LiMnO2 (P-1) was studied in r2SCAN, where its largest spin moment on one atom equals 3.606 μB. Measurements on LiMnO2 (Pmmn) find an ordered moment of 3.69 μB (for Mn, at 11 K, by neutron diffraction, on a powder).